1. PbH3Br (space group Cmc21), at 5 GPa: r²SCAN computed smallest direct gap 3.377 eV
2. TaHf$_2$VSi$_4$ (space group Pmmm), pressurized to 12 GPa: GGA-PBEsol computed band gap 0.00 eV
3. Al$_4$In$_2$As$_5$P (space group P3m1): r²SCAN electron effective mass 0.40 m_e
4. CuFe$_2$Cr (space group I4/mmm): r²SCAN (remark: doubtful) formation energy 0.17 eV/atom
5. NbMoHf (space group P3m1): GGA-PBEsol formation energy -0.01 eV/atom
6. ordered Co$_2$TaSi$_{1.5}$Ge$_{0.5}$ (space group Amm2): PET-OMat-S (machine-learned potential) shear modulus (Hill average) 79.83 GPa, Young's modulus (Hill average) 211.1 GPa, Poisson's ratio (Hill average) 0.322, longitudinal speed of sound in a polycrystal 5.634 km/s, transverse speed of sound in a polycrystal 2.886 km/s, elastic Debye temperature 408.6 K
7. Ni$_3$PdRh$_3$Fe$_7$ (space group P4mm): PET-OMat-S (machine-learned potential) bulk modulus 151 GPa
8. TcOF$_4$ (space group C2/c): r2SCAN+rVV10 shear modulus (Hill average) 11.35 GPa, Young's modulus (Hill average) 28.74 GPa, Poisson's ratio (Hill average) 0.267
9. YKRb$_2$F$_6$ (space group Fm$\bar{3}$m): B3LYP computed band gap 8.35 eV
10. Ag$_2$BaAs$_2$ (space group I4/mmm), +1.6% axial strain along [001] at fixed cross-section: GGA-PBEsol reflectance at 589 nm 38.47 %, refractive index at 589 nm 2.682, extinction coefficient at 589 nm 1.970, refractive index at 193 nm 1.367, extinction coefficient at 193 nm 1.856
11. Al5P2AsSb2 (space group Cc): GGA-PBEsol (remark: doubtful: it relaxed to a cell whose proportions differ from the given one's by over 8%) computed band gap 0.84 eV
12. AgSn (space group Cmmm): r²SCAN volume 23.9 Å³/atom
13. Zr$_3$Bi$_4$O$_{12}$ (space group I4/mmm): rev-vdW-DF2 formation energy -2.30 eV/atom
14. platinum (space group Fm$\bar{3}$m): GFN1-xTB (tight binding) elastic constant C11 194.8 GPa, elastic constant C12 193.9 GPa, elastic constant C44 -32.93 GPa [measured: C11 348.7 GPa (single crystal, 300 K, inelastic X-ray scattering), C12 251 GPa (cubic, single crystal, 298 K), C44 77 GPa (fcc)]
15. ordered Mg$_{0.5}$Zn$_{0.5}$S (space group P3m1): DD-r2SCANH computed band gap 4.45 eV
16. AlNiIrMn (space group Pmmm): DFT-LDA density of states within about 0.2 eV of the Fermi level 0.514 states/eV per atom, mean Fermi velocity 3.699 10⁵ m/s, spin polarisation near the Fermi level 16.29 %, shear modulus (Hill average) 84.42 GPa, Young's modulus (Hill average) 225.1 GPa, largest spin moment on one atom 3.271 μB